DFT results

GLLB-SC run on rhombohedral Sc2O3 (space group R3m, no. 160), uniaxial [1-100] strain of -0.5% finished: calculated direct band gap = 6.453 eV; vs measured: unstrained Sc2O3 (Ia-3): band gap 6.0 eV (approximate)
PBE+U run on orthorhombic Cs2Li3CrO4 (space group Ibam, no. 72) finished: formation energy from the elements = -1.91 eV atom⁻¹
DFT-PBE run on monoclinic TaNbO5 (space group Pm, no. 6) finished: formation energy from the elements = -2.77 eV atom⁻¹
DFT-PBEsol run on hexagonal ordered Si0.5Ge0.5 (space group P63mc, no. 186), lattice parameters set to SiSn values finished: G_VRH = 38.80 GPa, polycrystalline Young's modulus (Hill) = 71.45 GPa, c11 = 76.90 GPa, c12 = -4.79 GPa, c13 = -10.33 GPa, c33 = 82.14 GPa
SevenNet-0 (machine-learned potential) run on Cu2CoSnSe4 (space group C2), +2% biaxial strain in the (001) plane finished: average volume per atom = 23.5 Å3/atom; vs measured: unstrained Cu2CoSnSe4 (I-42m): volume 22.72 Å³/atom (diffraction)
optB88-vdW run on Al2AsPO8 (space group P222), -2.4% biaxial strain in the (100) plane (remark: doubtful) finished: hole effective mass mh* harmonically averaged over directions = 4.445 m_e
SCAN run on Si2CGe (space group P3m1) finished: calculated band-gap energy = 0.00 eV
SevenNet-l3i5+D3(BJ) (machine-learned potential) run on monoclinic ordered Mg0.25Cd0.5Hg0.25S (space group Cm, no. 8) (remark: without LO-TO splitting) finished: highest optical phonon frequency at Γ = 329 1/cm
DFT-PBE run on HfZrTi2O8 (space group Pm) finished: a = 6.238 Å, lattice parameter b = 3.896 Å, lattice constant c = 9.381 Å, density = 3.595 g/cm3, average nearest-neighbor distance = 1.897 Å, lattice angle β of the conventional cell = 91.37 deg
DFT-PBEsol run on T′-phase La2CuO4, [100]–[001] shear strain: +0.75% finished: average nearest-neighbor distance = 2.192 Å, shortest Cu nearest-neighbour distance = 1.981 Å, distance from Cu to its farthest first-shell neighbor = 1.981 Å
rev-vdW-DF2 run on monoclinic ordered Sn0.5Ge0.5S0.25Se0.75 (space group Pm, no. 6), -2% biaxial strain parallel to (001) finished: average volume per atom = 24.2 Å3/atom
DFT (r2SCAN) run on WTa (space group Cmmm) finished: aggregate shear-wave velocity VS = 2.007 km/s, Debye temperature from elastic constants = 263.6 K
DFT-PBE run on ZrTiN2 (space group C2/m) finished: formation energy from the elements = -1.70 eV atom⁻¹
DFT-PBEsol run on AuAlS2 (space group P4/mmm) finished: density of states N(E) averaged over approximately EF ± 0.4 eV = 0.322 states/eV per atom
DFT-PBE run on Ga3AlAs2Bi2 (space group P3m1) finished: density = 5.893 g/cm3, average nearest-neighbor distance = 2.575 Å, a = 4.293 Å, lattice constant c = 14.19 Å, average nearest-neighbor distance at the 4-coordinate Bi site = 2.726 Å
MACE-MPA-0 (machine-learned potential) run on trigonal ordered Mg0.25Cd0.5Zn0.25O (space group P3m1, no. 156) finished: c44 = 22.03 GPa
vdW-DF-cx run on MnWCoNi (space group Fmmm), -0.75% biaxial strain in the (001) plane finished: calculated band-gap energy = 0.00 eV
DFT-PBEsol run on KBiF6 (space group P42/mcm), at 2 GPa finished: a = 5.317 Å, lattice constant c = 9.304 Å, density = 4.571 g/cm3, average nearest-neighbor distance = 2.072 Å, shortest F nearest-neighbour distance = 2.006 Å, distance from F to its farthest first-shell neighbor = 2.026 Å
CHGNet 0.3.0 (machine-learned potential) run on CuTiO2 (space group R-3m) finished: lowest q = 0 optical phonon frequency ν_opt (minus sign if imaginary) = 105.6 1/cm
PW91 run on Ni2Cu5 (space group C2/m), -3% biaxial strain in the (001) plane finished: density of states N(E) averaged over approximately EF ± 0.2 eV = 0.590 states/eV per atom, E_strained − E_unstrained = 15.08 meV per atom, mean in-plane normal stress in the tension-positive convention = -7.777 GPa
DFT-PBE run on orthorhombic ordered CsTa0.5Nb0.5O3 (space group Pmm2, no. 25) finished: average volume per atom = 18.6 Å3/atom
PET-OMAD-S (machine-learned potential) run on tetragonal PtZnAl4 (space group I422, no. 97), uniaxial [001] strain of +0.8% finished: E_strained − E_unstrained = 0.426 meV per atom, uniaxial stress (tension positive) = 1.008 GPa
DFT-PBE run on AlB2-type VB2 (space group P6/mmm, no. 191), 16 GPa finished: average volume per atom = 7.5 Å3/atom; vs measured: VB2 (P6/mmm) at ambient pressure: volume 7.93 Å³/atom (295 K, diffraction)
PET-MAD-S 1.6 (machine-learned potential) run on tetragonal ordered Cd0.5Hg0.5Te (space group P-4m2, no. 115), uniaxial [100] strain of -1% (remark: without LO-TO splitting) finished: highest optical phonon frequency at Γ = 142 1/cm